Simulation summary

BLYP run on distorted-rutile niobium dioxide (I41/a) finished: electronic permittivity = 12.1; vs experiment: electronic permittivity 7.2 (low-temperature phase (distorted rutile), in the basal plane, 298 K, IR reflectance oscillator fit)
vdW-DF-cx run on half-Heusler titanium cobalt antimonide finished: isotropic shear modulus = 80.2 GPa, isotropic Young's modulus = 205 GPa, isotropic Poisson's ratio = 0.279, elastic constant C11 = 282 GPa, elastic constant C12 = 90.9 GPa, elastic constant C13 = 90.9 GPa; vs experiment: Young's modulus 196 GPa (half-Heusler, polycrystal, PEM)
BEEF-vdW run on TaCl3 (tantalum trichloride) (C2/m) finished: lattice constant a = 6.305 Å, lattice constant b = 9.988 Å, lattice constant c = 6.688 Å, cell angle β = 106.41 degrees
rev-vdW-DF2 run on full-Heusler Co2TiSn finished: formation energy = -0.4 eV per atom; vs experiment: formation enthalpy -154 kJ/mol (powder, 298 K, high-temperature direct synthesis calorimetry)
r²SCANh run on CoP2 (cobalt diphosphide) (P21/c) finished: lattice constant a = 5.501 Å, lattice constant b = 5.511 Å, lattice constant c = 5.564 Å, cell angle β = 114.76 degrees; vs experiment: a = 5.55, b = 5.54, c = 5.61 Å (powder, on the paper's own axes)
revPBE run on Cs2HfF6 (cesium hexafluorohafnate) (P-3m1) (remark: the highest polar mode's) finished: TO phonon at Γ = 432 cm⁻¹
PET-OMat, harmonic, on a structure that the potential relaxed and DFT didn't run on Ti3GeC2 (P63/mmc) (remark: without LO-TO splitting) finished: highest zone-center phonon = 648 cm⁻¹; vs experiment: highest zone-centre phonon 664 cm⁻¹ (highest Raman-active mode, A1g, Raman spectroscopy)
B3LYP run on monoclinic gallium sesquisulfide (remark: the highest of several in any direction) finished: LO phonon at Γ = 421 cm⁻¹; vs experiment: Ga2S3 (γ, F-43m): zone-centre LO phonon 10.8 THz (298 K, infrared reflectivity)
LDA run on enargite-type copper thiophosphate finished: volume = 16 Å³ per atom; vs experiment: volume 17.52 Å³/atom (diffraction)
PBE0 run on Tl4PbTe3 (I4/mcm), on the r2SCAN+rVV10 structure finished: computed least direct gap = 0.90 eV; vs experiment: band gap 0.19 eV (tetragonal, single crystal, ellipsometry / UV-vis diffuse reflectance)
DD-r²SCANH with spin-orbit coupling run on LiSrBO3 (P21/c), on the r2SCAN structure finished: computed least direct gap = 8.55 eV
HSEsol run on KTA (potassium titanyl arsenate) finished: formation energy = -2.3 eV per atom
HSE06+D3 run on RhGa3 (P42/mnm) finished: volume = 17 Å³ per atom; vs experiment: RhGa3 (Cmc21): volume 15.56 Å³/atom (diffraction)
HSE06 run on perovskite neodymium scandate finished: volume = 13 Å³ per atom; vs experiment: volume 12.91 Å³/atom (diffraction)
PBEsol, harmonic, on the crystal relaxed again in that run on tetragonal sodium thioantimonate (remark: without LO-TO splitting) finished: highest zone-center phonon = 380 cm⁻¹
r²SCAN0 run on Hg3AsS4Cl (P63mc) finished: volume = 25 Å³ per atom
r²SCAN with its own U and V run on CsTa3O6(SeO3)2 (P-3m1), geometry optimized with r2SCAN finished: computed band gap = 3.9 eV
PBE0 run on B1 dysprosium arsenide (remark: 4f levels left out) finished: computed band gap = 0.0 eV
LC-ωPBE run on Ti4O7 (tetratitanium heptoxide) (P-1), using the r2SCAN+U-optimized structure finished: computed least direct gap = 6.75 eV
r²SCAN+U run on manganese(II) orthosilicate olivine finished: volume = 12 Å³ per atom; vs experiment: volume 11.62 Å³/atom (diffraction)
AM05 run on HgIn2S4 (Fd-3m) finished: lattice constant a = 10.898 Å; vs experiment: a = 10.83 Å (spinel)
RPBE run on orthorhombic perovskite lanthanum gallate finished: volume = 13 Å³ per atom; vs experiment: volume 11.78 Å³/atom (diffraction)
r²SCAN+rVV10, corrected for spin-orbit coupling run on 2H-tin(IV) sulfide finished: computed band gap = 1.7 eV; vs experiment: band gap 2.22 eV (CdI2 type, single crystal, 300 K, indirect, allowed transitions, optical absorption)
PBE run on YB6 (yttrium hexaboride) (Pm-3m) finished: lattice constant a = 4.098 Å; vs experiment: a = 4.07 Å (D2_1 (CaB6 type))
vdW-DF3-opt2 run on NaI (Fm-3m) finished: bulk modulus = 18 GPa; vs experiment: bulk modulus 15.1 GPa (rocksalt, 293 K)
HSEsol run on Li2MoO3(TeO3) (P21/c) finished: lattice constant a = 5.316 Å, lattice constant b = 12.954 Å, lattice constant c = 8.353 Å, cell angle β = 124.78 degrees
revPBE+D3 run on cubic diamond (carbon) finished: TO phonon at Γ = 1314 cm⁻¹, LO phonon at Γ = 1314 cm⁻¹; vs experiment: zone-centre TO phonon 1330 cm⁻¹ (diamond, 300 K), zone-centre LO phonon 39.96 THz (diamond)
RPBE run on CsBi4Te6 (cesium bismuth telluride) (C2/m) (remark: it relaxed far from the starting structure) finished: lattice constant a = 53.726 Å, lattice constant b = 4.512 Å, lattice constant c = 15.322 Å, cell angle β = 97.88 degrees; vs experiment: a = 51.92, b = 4.402, c = 14.512 Å (single crystal, 293 K, single-crystal X-ray diffraction, on the paper's own axes)
OFR2 run on zinc-blende ZnS (F-43m) finished: elastic constant C33 = 105 GPa, elastic constant C44 = 47.7 GPa, elastic constant C66 = 47.7 GPa; vs experiment: C44 46.1 GPa (cubic, 293 K)
r²SCAN+U with independent particles and G0W0's gap run on BaMnO3 (barium manganite) (P63mc), using the r2SCAN+U-optimized structure finished: electronic permittivity = 4.55
PBE0 run on LaPdBi (F-43m) finished: lattice constant a = 6.908 Å; vs experiment: a = 6.82 Å
r²SCAN run on body-centered cubic niobium metal finished: lattice constant a = 3.304 Å; vs experiment: a = 3.306 Å (bcc)